Crystal; Symmetry; System; experimental value; Functional; Result
wurtzite gallium(III) nitride; -; -; shear modulus = 118 GPa, Young's modulus = 287 GPa (wurtzite), C11 = 390 GPa (single crystal, 300 K), C12 = 145 GPa (single crystal, 300 K), C13 = 108 GPa (wurtzite); PBE; "Hill-averaged shear modulus GH 104.4 GPa; VRH Young's modulus 260.1 GPa; elastic stiffness coefficient c11 323.4 GPa; elastic stiffness coefficient c12 111.5 GPa; elastic stiffness coefficient c13 77.89 GPa"
tetragonal hafnia; -; -1% biaxial strain in the (001) plane; -; PBE; softest optical mode frequency at q = 0 (negative if unstable) 80.46 cm⁻¹
Ge2SbAlTe5; P3m1, no. 156; -; -; rVV10; volume per atom 29.8 Å3/atom
Ga2SeS; P-6m2, no. 187; +2% uniaxial strain along [1-100]; -; optB88-vdW; CBM effective mass 0.14 m₀